Calculated properties

Task: estimate the evGW0@r2SCAN result for rhombohedral indium gallium selenide In3GaSe4 (space group R3m) (+3% (0001) biaxial strain).
Answer: theoretical energy band gap 0.60 eV

Q: What does r2SCAN give for tetragonal barium lead fluoride BaPbF4 (space group P4/mmm)?
A: The mean atomic volume is 18.7 Å³/atom.

Task: estimate the HSE06 result for trigonal lithia (space group P-3m1).
Answer: theoretical direct band gap 3.600 eV

Task: estimate the MACE-MPA-0 (machine-learned potential) result for tetragonal CoNi5 intermetallic (space group P4/mmm) (-0.8% strain applied along the [110] axis).
Answer: frequency of the lowest Γ-point optical mode (negative values denote imaginary frequencies) 109.0 cm-1

Task: estimate the r2SCAN+rVV10 result for trigonal Sn2TaS2Se4 (space group P3m1).
Answer: density of states N(E) averaged over approximately E_F ± 0.2 eV 0.266 states/eV per atom, isotropic shear modulus μ (Hill approximation) 22.88 GPa, isotropic Young's modulus in the Voigt–Reuss–Hill (VRH) scheme 56.91 GPa, single-crystal elastic constant C11 129.9 GPa, single-crystal elastic constant C12 35.55 GPa and single-crystal elastic constant C13 11.34 GPa

Task: estimate the HSE06 result for orthorhombic HZnOF (space group Pnma) (+4.5% shear deformation between [100] and [010]).
Answer: theoretical direct band gap 4.770 eV, ΔE vs. the undeformed cell 1.946 meV atom⁻¹ and shearing stress (τ) 1.442 GPa

Task: estimate the PET-OMat-S (machine-learned potential) result for cubic barium fluoride (-1.6% (110) biaxial strain).
Answer: mean atomic volume 20.3 Å³/atom
Experiment gives unstrained BaF2 (Fm-3m) a volume of 19.86 Å³/atom (diffraction).

Task: estimate the LDA result for Mg4ZrSnO8 (space group P2/m).
Answer: mean atomic volume 11.1 Å³/atom